Calculated properties

[r2SCAN+rVV10] Ge5AsTe4 in I4/mmm, (112) surface: surface energy = 0.36 J/m2
[r2SCAN+rVV10] CuAu3Ga3AlTe8 in P2: lattice thermal conductivity in its best direction at 300 K by the Boltzmann equation in r2SCAN = 0.92 W/(m K)
[r2SCAN+U] Cu3Sc2GaO6 in P6_3/mcm, hexagonal: density = 5.08 g/cm³, energy above competing phases = 30 meV/atom
[Boltzmann equation in r2SCAN] Ca2CdBi2 in Pm, temperature: 300: mean width of the phonons, as a share of their frequency, at 300 K by the Boltzmann equation in r2SCAN = 3.85 %, share of the lattice thermal conductivity that is tunnelling between modes at 300 K by the Boltzmann equation in r2SCAN = 36.78 %
[r2SCAN, with independent particles] AuO in P21/c, gap: own, wavelength: 193, period: 100, width: 30, height: 150: film's refractive index n at 193 nm = 2.10, film's extinction coefficient k at 193 nm = 1.47
[HSE06 with spin-orbit coupling where it matters, at 300 K] ScAlCO in P3m1, trigonal, carriers: holes: density-of-states mass of the holes in HSE06 = 1.57 mₑ
[r2SCAN] Li2BaY2ZrTe5 in P3m1, trigonal: volume = 29.1 Å³/atom
[r2SCAN] ZrTi4Sn3O16(410) surface in Pc, monoclinic: surface energy = 1.30 J/m2
[r2SCAN] Co3Ga3O8 in P4_332, cubic: volume = 10.1 Å³/atom
[Boltzmann transport at a constant relaxation time (r2SCAN's bands fitted to HSE06's, with spin-orbit coupling)] anti-K2NiF4-type Ba4Bi2O, temperature: 300, bands: hse06, doping: 20: Seebeck coefficient with 10²⁰ electrons per cm³ at 300 K from the bands alone = -43 μV/K, conductivity mass with 10²⁰ electrons per cm³ at 300 K = 0.33 mₑ, complexity factor with 10²⁰ electrons per cm³ at 300 K = 0.9, peak power factor with electrons at 300 K for 10 fs = 2.2 μW/(cm K²), peak power factor with electrons at 300 K for 10 fs along the best axis = 2.9 μW/(cm K²), ratio of the best axis's peak power factor with electrons at 300 K to the worst axis's at that doping = 4.1
[HSE06] ZrNbMoO6(AsO4) in P4_2, tetragonal, carriers: holes (remark: or more): hole mass in HSE06, in the heaviest direction = 50 mₑ
[Meep, on r2SCAN with the gap of G0W0 from r2SCAN] ScHf2Ir2PtBiSb2 in Imm2, orthorhombic, gap: G0W0, wavelength: 365, period: 100, width: 30, height: 150: wire-grid extinction ratio at 365 nm = 54.2 dB, wire-grid transmittance at 365 nm = 59 %
[r2SCAN] NaPd3Hg5 in P4/nmm, tetragonal: volume = 20.2 Å³/atom
[Boltzmann equation in r2SCAN] Ba3(AsO4)2 in R-3m, rhombohedral, temperature: 300: mean lattice thermal conductivity at 300 K by the Boltzmann equation in r2SCAN = 1.42 W/(m K), lattice thermal conductivity in its worst direction at 300 K by the Boltzmann equation in r2SCAN = 1.37 W/(m K), ratio of the best direction's lattice thermal conductivity to the worst's at 300 K by the Boltzmann equation in r2SCAN = 1.11, mean width of the phonons, as a share of their frequency, at 300 K by the Boltzmann equation in r2SCAN = 4.45 %, share of the lattice thermal conductivity that is tunnelling between modes at 300 K by the Boltzmann equation in r2SCAN = 19.12 %
[the Bethe-Salpeter equation (on r2SCAN's bands)] RbErSbF7 in Cmcm, orthorhombic, gap: G0W0: binding energy of the lowest singlet exciton by the Bethe-Salpeter equation = 1.703 eV, height of the first bright exciton above the lowest singlet = 0.000 meV, separation of the lowest singlet from the first that isn't dark = 0.000 meV, total oscillator strength of the first bright exciton = 2.53 per nm³, best-polarised oscillator strength of the first bright exciton = 7.6 per nm³, height of the lowest singlet exciton above the lowest triplet = 1391.7 meV
[r2SCAN] Ti3MnB8 in P6/mmm, hexagonal: magnetic moment = 0.00 μB/atom
[the Bethe-Salpeter equation (on r2SCAN's bands)] SnO2 in P4_2/mmc, tetragonal: binding energy of the lowest singlet exciton by the Bethe-Salpeter equation = 0.718 eV, height of the lowest singlet exciton above the lowest triplet = 230.5 meV, separation of the lowest singlet from the first that isn't dark = 558 meV, height of the first bright exciton above the lowest singlet = 558 meV [lab value: SnO2 (P42/mnm): exciton binding = 0.03 eV (from the exciton spectra)]
[r2SCAN] NbW2 in I4/mmm, tetragonal: bulk modulus = 267 GPa
[r2SCAN+rVV10] LiGa3As2Se2(114) surface in P-4m2, tetragonal: surface energy = 0.69 J/m2
[r2SCAN] Cs2SrSiSe4 in P2_1/c, monoclinic: volume = 33.9 Å³/atom
[r2SCAN] Mg3Ta2W3Au4 in P4/mmm, tetragonal: formation energy = -0.29 eV/atom
[r2SCAN] WRuB6(001) surface in Imm2, orthorhombic: surface energy = 2.86 J/m2
[r2SCAN] Ti4NbC3N2(110) surface in I4/mmm, tetragonal: surface energy = 1.55 J/m2
[r2SCAN] Ti2Mo2C3 in C2/m, monoclinic, spin-orbit: if heavy: logarithmic mean energy of the phonons that couple in r2SCAN, with any correction for spin-orbit coupling = 32.3 meV, London penetration depth without defects in r2SCAN, with any correction for spin-orbit coupling = 57 nm, coherence length without defects in r2SCAN, with any correction for spin-orbit coupling = 2560 nm, product of λ and the phonons' mean square energy in r2SCAN, with any correction for spin-orbit coupling = 715 meV²
[r2SCAN] LaCu2Be2C in I4/mmm, tetragonal: magnetic moment = 0.00 μB/atom
[r2SCAN] Na2ScInS4 in R-3m, rhombohedral: shear modulus = 36 GPa, Young's modulus = 88 GPa
[r2SCAN] SrHf2N3 in P-3m1, trigonal: density = 10.15 g/cm³, energy above competing phases = -6 meV/atom, cohesive energy = 6.54 eV/atom, states at Fermi level = 0.20 per eV per atom
[PBEsol] ScC in C2/c, monoclinic: magnetic moment = 0.00 μB/atom
[r2SCAN+rVV10] LiIn3GaP3TeS in P2, (001) surface: surface energy = 0.46 J/m2
[self-consistent phonons (a learned potential corrected by r2SCAN+rVV10, on DFT's structure as the potential relaxed it when warm)] Sr3As4 in Fdd2, orthorhombic, temperature: 300: lowest static frequency in the superlattice at 300 K by SCPH in a potential corrected to r2SCAN = 35 cm⁻¹, static frequency of the softest mode that doubles the cell at 300 K by SCPH in a potential corrected to r2SCAN = 35 cm⁻¹, static frequency of the lowest optical mode at Γ at 300 K by SCPH in a potential corrected to r2SCAN = 58 cm⁻¹, anharmonicity σ at 300 K by SCPH in a potential corrected to r2SCAN+rVV10 = 0.21, volume at 300 K by SCPH in a potential corrected to r2SCAN = 28.64 Å³ per atom, vibrational free energy at 300 K by SCPH in a potential corrected to r2SCAN = -42.7 meV per atom [lab value: volume = 28.30 Å³/atom (diffraction)]
[r2SCAN+rVV10] MgSn4Te5 in I4/m, tetragonal: magnetic moment = 0.00 μB/atom
[r2SCAN+rVV10 with the gap of HSE06, with independent particles] HgCdAs2P2 in C222, orthorhombic: film's extinction coefficient k at 365 nm = 2.61, film's refractive index n at 365 nm = 3.75